First-principles data

Crystal, Space group, Case, Theory, Remark, Result, experiment
CSiO₄, I4₁md, "phosphorus atom occupying an oxygen lattice site (1-fold site), sublattice concentration 1/16", revTPSS, -, calculated widest gap in the density of states around EF 1.595 eV; calculated ε(lowest unoccupied) − ε(highest occupied) 0.104 eV, -
Al3PAsSb, P3m1, -, r²SCAN, -, calculated widest gap in the density of states around EF 0.798 eV; calculated ε(lowest unoccupied) − ε(highest occupied) 0.798 eV, -
Ge₃Si₃N₈, P31c, "neutral hydrogen interstitial, calculated in a cell of 28 atoms", HSE03, -, calculated widest gap in the density of states around EF 4.090 eV; calculated ε(lowest unoccupied) − ε(highest occupied) 0.000 eV, -
In5GaP6, P3m1, "neutral Ga-on-In antisite (site 3 of 5), 36-atom cell", revPBE, -, calculated widest gap in the density of states around EF 0.455 eV; calculated ε(lowest unoccupied) − ε(highest occupied) 0.455 eV, -
demicheleite-(Br) (BiSBr), Pnma, "Sn substituting for Bi, 1 in 8", HSE06@PBE, -, calculated widest gap in the density of states around EF 1.295 eV; calculated ε(lowest unoccupied) − ε(highest occupied) 0.609 eV; total spin magnetic moment of the cell 0.998 μ_B; largest single-site spin moment (m_max) 0.187 μ_B, "undoped BiSBr (SbSI type, Pnma): band gap 1.88 eV"
SbSeI, Pnma, "bromine atom occupying an iodine lattice site, sublattice concentration 1/8", PBE+D3(BJ), -, calculated widest gap in the density of states around EF 1.281 eV; calculated ε(lowest unoccupied) − ε(highest occupied) 1.281 eV, undoped SbSeI (Pnma): band gap 1.7 eV
PbBr₂, -, "antimony atom occupying a lead lattice site in a sheet, dopant: Sb, 25%", GGA-PBEsol, -, calculated widest gap in the density of states around EF 1.249 eV; calculated ε(lowest unoccupied) − ε(highest occupied) 0.285 eV, -
TlBiSe2, R-3m, -, PBE0, -, calculated widest gap in the density of states around EF 1.262 eV; calculated ε(lowest unoccupied) − ε(highest occupied) 1.262 eV, -
Sn₃SiS₈, -, two-dimensional crystal, optB86b-vdW, -, calculated widest gap in the density of states around EF 1.190 eV; calculated ε(lowest unoccupied) − ε(highest occupied) 1.190 eV, -
WMo₃Se₄Te₄, P3m1, -, r²SCAN+rVV10, -, calculated widest gap in the density of states around EF 0.497 eV; calculated ε(lowest unoccupied) − ε(highest occupied) 0.497 eV, -
Zn₄S₃Se, P3m1, -, r²SCAN+rVV10, -, calculated widest gap in the density of states around EF 2.208 eV; calculated ε(lowest unoccupied) − ε(highest occupied) 2.208 eV, -
Ge₄OS₃, Pm, "indium atom occupying a germanium lattice site (site 2 of 4), dopant: In, 12.5%", DFT-LDA, -, calculated widest gap in the density of states around EF 0.787 eV; calculated ε(lowest unoccupied) − ε(highest occupied) 0.000 eV, -
C-type La₂O₃, -, "neutral native oxygen interstitial, calculated in a cell of 40 atoms", HSEsol, -, calculated widest gap in the density of states around EF 4.743 eV; calculated ε(lowest unoccupied) − ε(highest occupied) 4.743 eV, "La2O3 (C-form, Ia-3): optical gap 5.6 eV (film, onset of strong absorption, UV absorption edge)"
Sb4Se3Te3, P-1, -, GGA-PBEsol, -, calculated widest gap in the density of states around EF 0.207 eV; calculated ε(lowest unoccupied) − ε(highest occupied) 0.207 eV, Sb2Se1.5Te1.5 (alloy): optical gap 0.09 eV (optical properties)
Na₂PdC₂, P3̄m1, "silver atom occupying a palladium lattice site, sublattice concentration 1/6", HSE, -, calculated widest gap in the density of states around EF 1.084 eV; calculated ε(lowest unoccupied) − ε(highest occupied) 0.000 eV, "undoped Na2PdC2 (P-3m1): smallest direct gap 2.09 eV (powder, diffuse reflectance)"
CsFeS2, Imm2, "P substituting for S (6-fold site), 1 in 16", B3LYP, doubtful, calculated widest gap in the density of states around EF 1.074 eV, -